Calculated properties

- HfCuGe₂ (No. 129), (100)-oriented surface, slab thickness = 3.8 Å: vdW-DF-cx (remark: doubtful: it includes the strain energy of another functional's geometry) surface energy σ 1.74 J/m2
- Ga₆N₃P₂As (No. 21): DFT-r2SCAN lattice parameter along the a axis 5.032 Å, unit cell dimension b 14.82 Å, length of lattice vector c 5.014 Å
- Cd₂OS (No. 36), (110)-oriented surface, slab thickness = 3.5 Å: DFT-PBEsol electron affinity χ 4.04 eV
- Ca₂Pt₃AuGe₄ (No. 115), Bᵢ⁰, 30-atom simulation cell: DFT-r2SCAN maximum host-atom displacement Δr_max 0.548 Å
- CdHgZn3Te5 (P1), neutral Hg interstitial, 30-atom cell, from the pure elements: DFT-HSE06 (remark: doubtful: it includes the strain energy of another functional's geometry) ΔEf 2.05 eV
- Rb₂ZrF₆ (rubidium hexafluorozirconate) (No. 164), S_F, 1 of 18 replaced: DFT-HSE06 substitutional energy 5.48 eV
- Ta₂Mn (No. 139), (001)-oriented surface, slab thickness = 4.8 Å: DFT-HSE06 work function φ 3.89 eV
- TaW5Mo6 (Immm), neutral W vacancy (site 1 of 3), 24-atom cell: DFT-r2SCAN density of electronic states g(E) within roughly 0.4 eV on either side of the Fermi level 0.583 states/eV per atom
- WO₃ (tungsten(VI) oxide) (No. 129): HSE12 calculated energy gap 2.11 eV [expt.: WO3 (phase not stated): band gap = 2.7 eV (indirect, approximate)]
- ZrTaS₂Te₂ (No. 156), Ta_Zr⁰, 24-atom simulation cell: DFT-r2SCAN density of electronic states g(E) within roughly 0.4 eV on either side of the Fermi level 0.506 states/eV per atom
- ordered Sn₀.₅Ge₀.₅Se₀.₅Te₀.₅ (No. 160), (112̄0)-oriented surface, slab thickness = 6.3 Å: DFT-PBEsol calculated energy gap 0.32 eV
- Cd₄ZnHgS₄Se₂ (No. 8): Stillinger-Weber (force field) V/N 25.0 Å³/atom
- Pd₂AuZn (No. 225), (110)-oriented surface, slab thickness = 8.8 Å: DFT-HSE06 work function φ 4.87 eV
- MgAgP (F-43m): DFT-r2SCAN lattice parameter along the a axis 6.095 Å
- GaSF, Vac_Ga⁰ in a sheet, 48-atom simulation cell: WC (remark: doubtful) VBM depth below vacuum 6.64 eV
- ordered Mg₀.₄Hg₀.₂Zn₀.₄Se (No. 119): PET-MAD-S 1.6 (machine-learned potential) G_VRH 20.54 GPa, isotropic Young's modulus in the Voigt–Reuss–Hill (VRH) scheme 54.48 GPa, elastic stiffness coefficient c11 85.05 GPa, elastic stiffness coefficient c12 26.12 GPa, elastic stiffness coefficient c13 43.97 GPa, elastic stiffness coefficient c33 71.51 GPa
- CaPt₄Ga₆ (No. 187): DFT-r2SCAN lattice parameter along the a axis 7.420 Å, length of lattice vector c 3.924 Å
- Co₄AgSe₈ (No. 119): DFT-HSE06 density of electronic states g(E) within roughly 0.4 eV on either side of the Fermi level 0.342 states/eV per atom
- HgGa₂Po₄ (No. 121), (101)-oriented surface, slab thickness = 5.5 Å: DFT-PBEsol surface energy σ 0.36 J/m2
- NaCl-type uranium antimonide, (001)-oriented surface, slab thickness = 12.2 Å: DFT-r2SCAN calculated energy gap 0.00 eV [expt.: bulk USb (NaCl type, Fm-3m): band gap = 0 eV (metallic, no gap)]
- Cs₂RbGaF₆ (No. 225), (110)-oriented surface, slab thickness = 9.7 Å: DFT-HSE06 electron affinity χ 1.56 eV
- Ta4CdRh11 (Ama2), far pair: DFT-HSE06 (remark: doubtful: it includes the strain energy of another functional's geometry) pair binding energy (negative = bound) 0.096 eV
- Gd2O3 (Ia-3), Mo substituting for Gd (site 2 of 2), 1 in 16: DFT-HSE06 (remark: doubtful) calculated largest energy gap near the Fermi level 2.457 eV [expt.: undoped Gd2O3 (Ia-3): band gap = 5.4 eV (at an unstated temperature)]
- ScVB₄ (No. 191): HSE12 calculated energy gap 0.00 eV